Compound & Space group & Case & expt. & Method & Remark & Atomic volume [Å³/atom] \\
\hline
cubic KCdF3 & Pm-3m, cubic & - & KCdF3 (Pnma): volume = 16.13 Å³/atom (diffraction) & r2SCAN meta-GGA & - & 17.0 \\
orthorhombic Co3NiSi8 & Pmmm, orthorhombic & - & - & GFN1-xTB (tight binding) & - & 13.9 \\
trigonal MgZnSSe & P3m1, trigonal & (0001) in-plane biaxial strain of +3% & - & PBEsol+U & - & 23.3 \\
CsCeO2 & P4/mmm & - & - & DFT-LDA & - & 21.2 \\
monoclinic Sc2InBN4 & P2/m, monoclinic & - & - & GGA-PBEsol & - & 12.7 \\
hexagonal BaSrMn2O6 & P-6m2, hexagonal & -2.4% uniaxial deformation along [1-100] & - & GGA-PBE & not the ground state & 13.3 \\
osbornite (TiN) & - & - & volume = 9.51 Å³/atom (diffraction) & BLYP & - & 9.9 \\
orthorhombic InGaAlP3 & Imm2, orthorhombic & (001) in-plane biaxial strain of +2% & - & revPBE & - & 23.6 \\